DFT results

1. Cd3S2Se [P3m1], -1.5% biaxial strain in the (0001) plane: GGA-PBE volume 26.6 Å³ per atom
2. Mn2Fe2PtNi5 [P4mm], +1% uniaxial strain along [001], other dimensions held: GGA-PBE magnetic moment 1.60 μB per atom
3. rocksalt MgS: B3LYP theoretical band gap 4.26 eV
4. β-Si3N4 [P63/m]: GGA-PBEsol lowest optical phonon at the zone centre (negative if imaginary) 173.9 cm⁻¹
5. HfNb4N5 [I4/mmm], at 3 GPa: GGA-PBE density of states within about 0.2 eV of the Fermi level 0.372 states/eV per atom
6. HfZrSnS6 [P3m1]: PBE+D3(BJ) formation energy -1.30 eV per atom
7. cubic BaTiO3 [Pm-3m], +2.4% biaxial strain in the (110) plane, other dimensions held: GGA-PBE energy relative to the unstrained cell 17.07 meV/atom, mean in-plane stress, positive in tension 8.524 GPa
8. Li8GeO6 [P6_3cm]: r²SCAN theoretical smallest direct gap 4.389 eV
9. Fe12Pt3Pd [I4/mmm], +2% uniaxial strain along [001], other dimensions held: EAM (force field) energy relative to the unstrained cell 2.517 meV/atom, uniaxial stress, positive in tension 3.352 GPa
10. LuGaO3 [P3m1], -2.4% biaxial strain in the (0001) plane: RPBE+D3 volume 12.8 Å³ per atom
11. VPtS2Se2 [C2/m], +3% uniaxial strain along [001], other dimensions held: PBE+D3(BJ) magnetic moment 0.20 μB per atom
12. HfSn3O8 [Pmmm]: HSE06@PBE theoretical smallest direct gap 2.491 eV
13. Fe7Co [Im-3m], -1% biaxial strain in the (001) plane: r²SCAN density 8.130 g/cm³, mean distance to the nearest neighbour 2.462 Å, shortest distance from Fe to its first shell of neighbours 2.462 Å, longest distance from Fe to its first shell of neighbours 2.462 Å, strain normal to the (001) plane 1.387 %
14. GaTe [P6_3mc]: PBE+D3(BJ) volume 29.9 Å³ per atom; vs experiment: GaTe (C2/m): volume = 29.94 Å³/atom (diffraction)
15. CuGaO2 [P3m1], +0.5% biaxial strain in the (0001) plane: PBE+D3(BJ) magnetic moment 0.03 μB per atom
16. BeSe [P4_2/mnm]: GGA-PBE energy relative to the wurtzite structure 49.28 meV/atom
17. Cd4SnSiO8 [P2/m]: AM05 theoretical band gap 0.54 eV
18. CsLaNb2O7 [P4/mmm]: r2SCAN+rVV10 (remark: doubtful: it includes the strain energy of another functional's geometry) formation energy -3.08 eV per atom
19. Pb2F2ClBr [P4mm], +3% uniaxial strain along [100]: optB86b-vdW electron effective mass 0.45 electron masses
20. B2AlP2As [P3m1], -1.2% uniaxial strain along [0001]: PBE+D3 (remark: without LO-TO splitting) highest zone-center phonon 769 cm⁻¹
21. CuGaCr4S8 [F-43m], +1% uniaxial strain along [111]: MACE-MPA-0 (machine-learned potential) energy relative to the unstrained cell 0.624 meV/atom, uniaxial stress, positive in tension 1.131 GPa
22. Cd2MgSSe2 [I-4m2]: GGA-PBE elastic constant C13 41.05 GPa, elastic constant C33 58.98 GPa, elastic constant C44 22.98 GPa, Poisson's ratio (Hill average) 0.347, longitudinal speed of sound in a polycrystal 3.949 km/s, transverse speed of sound in a polycrystal 1.909 km/s
23. Ta4Co6AgCu [Cm]: GGA-PBEsol lattice constant a 8.370 Å, lattice constant b 4.818 Å, lattice constant c 7.703 Å, density 13.35 g/cm³, mean distance to the nearest neighbour 2.451 Å, β of the conventional cell 90.31 °
24. V3CN2 [C2/m]: r²SCAN mean distance from the V site to its 6 nearest neighbours 2.059 Å
25. SnSiO4 [P21]: optB86b-vdW electron effective mass 0.57 electron masses
26. Ti3Pb [P6_3/mmc], +2.4% biaxial strain in the (0001) plane: EAM (force field) volume 22.7 Å³ per atom
27. Ga2SeS [P-6m2], +2% uniaxial strain along [1-100], other dimensions held: PBE+D3(BJ) mean distance to the nearest neighbour 2.423 Å, shortest distance from S to its first shell of neighbours 2.387 Å, longest distance from S to its first shell of neighbours 2.400 Å
28. LaPb3 [Pm-3m], on the lattice of LaSn3: MACE-MPA-0 (machine-learned potential) bulk modulus 92 GPa
29. ScInY2O6 [R3]: GGA-PBEsol density 5.498 g/cm³, mean distance to the nearest neighbour 2.123 Å, lattice constant a 5.586 Å, lattice constant c 14.54 Å, mean distance from the Y site to its 6 nearest neighbours 2.279 Å
30. NiPt [P3m1], spins alternating (11-20) planes: GGA-PBE magnetic moment 0.00 μB per atom; vs experiment: NiPt (disordered, Fm-3m): saturation moment per atom = 0.25 μB (disordered, vibrating sample magnetometer)
31. PbZnSSe [R3m]: WC volume 26.8 Å³ per atom
32. AlBNP [P3m1], on the lattice of GaBNP: r2SCAN+rVV10 mean distance to the nearest neighbour 2.031 Å, mean distance from the Al site to its 9 nearest neighbours 2.603 Å